DFT results

Task: estimate the TPSS result for Sc2CoNiZn2 (Pmma).
Answer: computed VBM–CBM gap 0.00 eV

Q: What does WC give for Cd3PbSe5Sn (R3m, No. 160)?
A: The computed VBM–CBM gap is 0.00 eV.

Q: What does PBEsol give for BrLi6O5P (F-43m, No. 216)?
A: The computed VBM–CBM gap is 5.29 eV.

Task: estimate the HISS result for Hf2NbSn (Cmcm).
Answer: computed VBM–CBM gap 0.00 eV

Q: What does rev-vdW-DF2 give for S4Te2Ti3 (P3m1, No. 156) (using the Hf3S4Te2 cell parameters)?
A: The computed VBM–CBM gap is 0.00 eV.

Q: What does mTASK give for Ga2Te5 (C2/m, No. 12)?
A: The computed VBM–CBM gap is 0.00 eV.
In experiments on Ga2Te5 (I4/m), the smallest direct gap is 1.36 eV (film, optical absorption corrected for scattering).

Task: estimate the rSCAN result for CdHgZn2S4 (C2).
Answer: computed VBM–CBM gap 1.29 eV

Q: What does HSE06 give for HfS4Sn (P2/m, No. 10) (using the SnPtS4 cell parameters) (remark: doubtful)?
A: The computed VBM–CBM gap is 0.49 eV.

Q: What does HSE06 give for Co2HfNiO6 (R3, No. 146) (+2.4% biaxial strain in (0001), no Poisson relaxation)?
A: The computed VBM–CBM gap is 2.76 eV.

Task: estimate the HSE06 result for Hg2S5Zn3 (R3m, No. 160).
Answer: computed VBM–CBM gap 1.61 eV

Q: What does HSE06+D3(BJ) give for Ti2Se3Te (P-6m2) (-1.2% uniaxial strain along [0001])?
A: The computed VBM–CBM gap is 0.00 eV.

Task: estimate the HSE12s result for NbSe3TeZr (Pm, No. 6) (biaxial ε∥ = -1.5%, (001) plane).
Answer: computed VBM–CBM gap 0.00 eV

Task: estimate the vdW-DF-cx result for O12Ru7Si2 (C2/c, No. 15).
Answer: computed VBM–CBM gap 0.00 eV

Task: estimate the LDA (VWN) result for Ni2P (P42/mnm).
Answer: computed VBM–CBM gap 0.00 eV
Experimentally, Ni2P (P-62m) has a band gap of 0 eV (metallic, no gap).

Q: What does HSE06 give for MgLa2O4 (Cmce)?
A: The computed VBM–CBM gap is 4.89 eV.

Q: What does AM05 give for In2Zr3 (R-3m, No. 166) (under 2 GPa pressure)?
A: The computed VBM–CBM gap is 0.00 eV.